Computed values

r2SCAN predicts that Ni5IrZn6 (Cmmm) has a volume of 11.9 Å³ per atom.

r2SCAN+rVV10 predicts that Y2Te (C2/m, #12) has a volume of 29.1 Å³ per atom.

r2SCAN+rVV10 gives Cd2SbCl (I-42d, #122) a volume of 32.0 Å³ per atom.

r2SCAN predicts that LaAuAl (Imm2, #44) has a volume of 23.7 Å³ per atom.

r2SCAN+rVV10 predicts that C9H16O4 (C2/c) has a volume of 7.7 Å³ per atom.

r2SCAN+U gives BaCoPuO5 (C2/c, #15) a volume of 16.1 Å³ per atom.

r2SCAN predicts that Ti6AuIn (Pm-3, #200) has a volume of 17.2 Å³ per atom.

r2SCAN gives La3Al4Sn2 (C2/m, #12) a volume of 26.5 Å³ per atom.

Experimentally, SiO2 (P3121) has a volume of 12.58 Å³/atom (diffraction). r2SCAN predicts that SiO2 (I4/mcm, #140) has a volume of 18.2 Å³ per atom.

r2SCAN+rVV10 gives K2(NH3)H2 (Cm, #8) a volume of 14.9 Å³ per atom.

r2SCAN+U gives Rb3CeU2O9 (P3m1) a volume of 16.5 Å³ per atom.

r2SCAN gives AmAsO4 (I41/a) a volume of 12.6 Å³ per atom.